Calculated properties

1. A15 GaV3: DFT (PBEsol) longitudinal acoustic velocity (v_L) 5.50 km/s, S-wave velocity V_S 1.68 km/s, T_D 242 K [observed: Debye temperature 310 K (calorimetric, 0 K value, argon-quenched from 1250 °C)]
2. alpha-GeSe: PBE0 ΔH_f -0.2 eV atom⁻¹ [observed: formation enthalpy -0.26066 eV/atom (298.15 K)]
3. monoclinic WNiO4 (space group P2/c, No. 13): DFT (r2SCAN) V/N 11 Å3/atom [observed: volume 10.65 Å³/atom (diffraction)]
4. rhombohedral MnPSe3 (space group R-3, No. 148): DFT (PBEsol) unit cell dimension a 6.273 Å, cell length c 20.093 Å [observed: a = 6.38 Å]
5. PbAlO(BO3) (space group Pnma): vdW-DF2 elastic modulus C33 139 GPa, elastic modulus C44 75.9 GPa, elastic modulus C66 47.0 GPa
6. orthorhombic CdTmCsTe3 (space group Cmcm, No. 63): DFT (PBE) ΔH_f -1.1 eV atom⁻¹
7. cubic In2Au (space group Fm-3m, No. 225): B3LYP unit cell dimension a 6.800 Å [observed: a = 6.5 Å (C1 (fluorite or antifluorite type))]
8. monoclinic CdNa2Ge2Se6 (space group Cc, No. 9), based on the r²SCAN-rVV10 crystal structure: G₀W₀@HSE06 theoretical bandgap 3.2 eV
9. L12 Pt3Sc: revPBE ΔH_f -1.0 eV atom⁻¹ [observed: formation enthalpy -380 kJ/mol]
10. B2S3-I: PET-OMat (a learned potential that was trained on PBE), at its own relaxed structure and not DFT's ΔH_f -0.4 eV atom⁻¹ [observed: formation enthalpy -0.523 eV/atom (monoclinic, 298 K)]
11. α-FeP4 (space group P21/c): PBE+D3 unit cell dimension a 4.569 Å, unit-cell edge length b 13.543 Å, cell length c 6.937 Å, crystallographic angle β 101.49 °
12. rhombohedral InNaO2 (space group R-3m, No. 166): revPBE+D3 V/N 12 Å3/atom
13. chiolite Al3Na5F14: hybrid DFT (HSE06) ΔH_f -3.4 eV atom⁻¹ [observed: formation enthalpy -3.57 eV/atom (298 K, thermochemical tables)]
14. perovskite TaKO3: DFT (PBEsol) high-frequency relative permittivity 5.46 [observed: electronic permittivity 4.592]
15. C15 LuFe2 (space group Fd-3m): HSE06+D3 spin moment at the Lu site 0.55 μB, spin moment at the Fe site 2.93 μB [observed: ordered moment 1.69 μB (polycrystal, for Fe, 4.2 K, 57Fe spin-echo NMR)]
16. YVO4 (space group I41/amd), on the r2SCAN structure: r2SCAN with independent particles and HSE06's gap, at 589 nm optical index n 2.08, birefringence δ 0.182 [observed: refractive index 1.98 (zircon type, at 589 nm, synthetic), size of the birefringence 0.2225 (single crystal, at 633 nm, 298 K)]